Simulation summary

DFT (LDA) run on CrVTe4 (P2/m), +5.4% shear, axes [010] and [001] finished: DOS within ~0.2 eV of E_F = 0.772 states/eV per atom, spin polarization near E_F = 65.77 %, largest on-site spin moment = 2.552 μB
RPBE run on Co2CuAg (P3m1) finished: DOS within ~0.2 eV of E_F = 0.558 states/eV per atom, largest on-site spin moment = 1.777 μB
DFT-PBE run on cubic In2O3 finished: ΔH_f = -1.57 eV atom⁻¹; vs experiment: formation enthalpy = -925.8 kJ/mol (298 K, Kubaschewski thermochemical tables)
SevenNet-l3i5+D3(BJ) (machine-learned potential) run on ordered Ge0.25Si0.75O2 (C2), +1.2% strain applied along the [010] axis finished: elastic strain energy = 0.316 meV/atom, applied uniaxial stress (σ > 0 for tension) = 0.598 GPa
DFT-PBE run on ordered Ge0.1Si0.9 (R3m) finished: theoretical E_g (direct) = 1.340 eV
GFN1-xTB (tight binding) run on Ti2CN (P4/mmm), under biaxial strain of +1% in the (001) plane finished: elastic strain energy = 2.846 meV/atom, mean in-plane stress (negative in compression) = 4.412 GPa
PET-OMat-S (machine-learned potential) run on TiRuO4 (Cmmm), biaxially strained by +3% in the (100) plane, cell otherwise fixed finished: elastic strain energy = 33.57 meV/atom, mean in-plane stress (negative in compression) = 15.32 GPa
DFT (LDA) run on LiNbO3 (R3c) finished: density = 4.839 g/cm^3, mean NN distance = 1.905 Å, lattice constant a = 5.067 Å, unit-cell parameter c = 13.69 Å, ⟨d_NN⟩ (Li site, 6-fold coordination) = 2.109 Å; vs experiment: density = 4.7 g/cm³ (single crystal, Li-deficient), a = 5.147, c = 13.856 Å (trigonal R3c, 298 K)
DFT (LDA) run on CsCl-type MgPd, +3% strain applied along the [001] axis finished: lowest zone-center optical phonon frequency (negative if imaginary) = 254.4 cm-1
DFT-PBEsol run on Sc2Te3, isolated sheet, uniaxial Δa/a_0 = +2%, with a the shortest lattice vector (remark: doubtful) finished: electron band mass = 0.46 m_e
DFT-PBEsol run on GaAs, under biaxial strain of -2% in the (001) plane finished: electron band mass = 0.03 m_e; vs experiment: unstrained GaAs (zincblende, F-43m): electron mass = 0.068 m_e (300 K)
HSE06@PBE run on GaAlO3 (R32), +1% biaxial strain in the (0001) plane finished: theoretical E_g (direct) = 5.699 eV; vs experiment: GaAlO3 (alloy, R-3c): band gap = 6.45 eV (film, XPS energy-loss onset)
PBE+D3(BJ) run on ordered MoSe1.5Te0.5 (P3m1), under biaxial strain of +1% in the (0001) plane finished: lowest zone-center optical phonon frequency (negative if imaginary) = 30.14 cm-1
DFT-PBEsol run on ordered Ga0.75Al0.25As (P-4m2), under biaxial strain of +1% in the (001) plane finished: cell volume per atom = 23.2 Å^3/atom
DFT-PBE run on Na2SrSnO4 (P-6m2), +1.6% [0001] uniaxial strain, lateral dimensions fixed (remark: doubtful) finished: reciprocal of the direction-averaged inverse hole effective mass = 2.944 m_e
DFT-PBEsol run on In3P2Sb (P3m1), under biaxial strain of +1% in the (0001) plane finished: cell volume per atom = 28.5 Å^3/atom
DFT-PBE run on TiTaRu2 (P4/mmm), pressure: 8 GPa finished: cell volume per atom = 14.8 Å^3/atom
DFT-PBE run on InGa2Al3N6 (P3m1) (remark: doubtful) finished: total (electronic + ionic) dielectric constant = 10.3
DFT-PBE run on rutile MgF2 (P4_2/mnm), under biaxial strain of -1.6% in the (001) plane finished: total (electronic + ionic) dielectric constant = 5.4; vs experiment: MgF2 (P42/mnm): static permittivity = 5.29 (at 300 K, by the two-fluid substitution method, on a polycrystal)
revPBE+D3(BJ) run on antiperovskite Ca3PbO (Pm-3m) finished: lowest zone-center optical phonon frequency (negative if imaginary) = 107.3 cm-1
revTPSS run on Sn2GeSiO8 (Pm), under biaxial strain of -0.75% in the (001) plane finished: reciprocal of the direction-averaged inverse hole effective mass = 1.590 m_e
PET-OMat-S (machine-learned potential) run on rock-salt TbN, +1.6% [111] uniaxial strain, lateral dimensions fixed finished: elastic strain energy = 3.861 meV/atom, applied uniaxial stress (σ > 0 for tension) = 4.996 GPa
DFT-PBEsol run on ordered Sc0.8Ga0.2N (R-3m) finished: lattice constant a = 3.142 Å, unit-cell parameter c = 38.00 Å, density = 4.899 g/cm^3, mean NN distance = 2.206 Å
DFT-PBE run on ordered AlP0.5As0.5 (P-4m2) finished: single-crystal elastic constant C33 = 114.6 GPa, single-crystal elastic constant C44 = 56.89 GPa, VRH Poisson's ratio = 0.250, hardness (Vickers, empirical estimate) = 6.711 GPa, longitudinal wave velocity of the polycrystalline aggregate = 6.685 km s⁻¹, S-wave velocity of the polycrystalline material = 3.859 km s⁻¹
LDA+U run on CuAsBr2I2 (P2/m), pressure: 1.5 GPa (remark: doubtful: the gap is so narrow that the bands may be inverted) finished: reciprocal of the direction-averaged inverse hole effective mass = 0.540 m_e
DFT-HSE06 run on Hf2ZrO6 (Immm) finished: theoretical E_g (direct) = 5.215 eV
DFT-PBE run on InAlO3 (R3m), +0.8% uniaxial strain along [0001] finished: lowest zone-center optical phonon frequency (negative if imaginary) = 175.2 cm-1
DFT-PBE run on Al2B3N5 (R3m), -1.5% uniaxial strain along [0001] finished: electron band mass = 0.44 m_e
PET-OMat-S (machine-learned potential) run on Cd6SSe2Te3 (C2/m) finished: cell volume per atom = 25.8 Å^3/atom
DFT-PBE run on Cd2PbP2 (P-4m2), at the lattice parameters of Mg2PbP2 finished: mean NN distance = 2.769 Å, ⟨d_NN⟩ (Cd site, 5-fold coordination) = 2.727 Å
DFT-PBEsol run on HfMnPb2Si2 (C2/m) finished: cell volume per atom = 20.0 Å^3/atom
DFT-PBEsol run on Ga4As3Bi (Pmm2), -0.75% biaxial strain in the (001) plane finished: cell volume per atom = 24.5 Å^3/atom